Calculated properties

## Ga4As2O9 (P2/m)
HSEsol results
theoretical smallest direct band-gap energy Eg,dir: 4.24 eV
theoretical band gap with SOC: 4.24 eV
ρ_calc: 5.36 g/cm³
ΔE vs. competing phases: 41 meV per atom

## Sc₇GaAs₈O₃₂ (Fmm2), NM calculation
DFT (r2SCAN) results
cell volume per atom: 11 Å³ per atom

## CuBS₂ (I-42d)
DFT (r2SCAN) results
ρ_calc: 4.09 g/cm³
ΔE vs. competing phases: -16 meV per atom
E_coh: 4.44 eV per atom

## mercury zinc beryllium telluride HgZn₂Be₃Te₆ (Pmc2₁), (130) face
DFT (r2SCAN) results
E_surf: 0.3 J m-2

## manganese arsenide Mn₇As₈ (Fm-3m)
DFT (r2SCAN) results
modulus of rigidity (G): 34 GPa
Young's modulus E: 87 GPa

## strontium tin arsenide Sr₇Sn₁₀As₁₂ (P2/m)
r²SCAN+rVV10 results
cell volume per atom: 28 Å³ per atom

## dysprosium niobate (DyNbO₄) (I4₁/a)
DFT (r2SCAN) results
remark: 4f moments left out
net magnetization: 0.0 μB/atom

## aluminum phosphate (AlPO₄) (R-3)
hybrid DFT (HSE06) results
theoretical smallest direct band-gap energy Eg,dir: 7.31 eV

## LiSc3Sb2Te2 (R-3m)
DFT (r2SCAN) results
modulus of rigidity (G): 29 GPa
Young's modulus E: 72 GPa

## Zn2Au3TaO6 (C2/m)
DFT (r2SCAN) results
bulk modulus B: 148 GPa

## Hf₂Ba₄C₂O₇ (P4/nmm)
DFT (r2SCAN) results
cell volume per atom: 18 Å³ per atom

## sodium scandium tin nitride NaScSnN₂ (P6₃mc)
r²SCAN+rVV10 results
bulk modulus B: 77 GPa

## intermetallic Y₂Ir (Pnnm)
DFT (r2SCAN) results
formation energy per atom: -0.7 eV per atom

## GeSi₈ (P2₁)
r²SCAN+rVV10 results
formation energy per atom: 0.0 eV per atom

## yttrium scandium vanadium nitride Y₇Sc₄VN₁₂ (Cm)
r²SCANh results
theoretical electronic band gap: 0.7 eV

## intermetallic Ru₄Al₃ (R-3)
DFT (r2SCAN) results
bulk modulus B: 231 GPa

## VPt3 (P63/mmc)
DFT (r2SCAN) results
formation energy per atom: -0.5 eV per atom
observed: VPt3 (I4/mmm): formation enthalpy = -110 kJ/mol (direct synthesis calorimetry at 1473 K)

## weberite-type NbGd₃O₇ (Cmcm), (011) face
band alignment (HSE06, as a correction to r²SCAN+rVV10) results
remark: the crystal distorts in a learned potential
barrier height min(Φe, Φh) from InP at the HSE06 level: 1.41 eV
hybrid-functional (HSE06) hole barrier ΔEv from InP for the most stable surface: 1.41 eV
HSE06 conduction band offset relative to InP for the most stable surface: 1.47 eV

## CdMgAgTlSe₄ (Pc)
DFT (r2SCAN) results
modulus of rigidity (G): 14 GPa
Young's modulus E: 37 GPa

## Ni2Zn3Si (Fd-3m), (100) surface
DFT (r2SCAN) results
r2SCAN molecular adsorption energy of H₂O: -0.56 eV

## NbSbO₅ (P-1)
DFT (r2SCAN) results
theoretical electronic band gap: 3.1 eV

## beryllium telluride (BeTe) (P6₃mc), (11-21) face
r²SCAN+rVV10 results
remark: may be polar
E_surf: 0.7 J m-2

## Li3Al2H9 (P63/m)
hybrid DFT (HSE06) results
theoretical electronic band gap: 4.4 eV

## barium magnesium germanide Ba₃Mg₄Ge₄ (Immm)
r²SCANh results
theoretical smallest direct band-gap energy Eg,dir: 0.26 eV
theoretical band gap with SOC: 0.08 eV
ρ_calc: 4.56 g/cm³
ΔE vs. competing phases: 56 meV per atom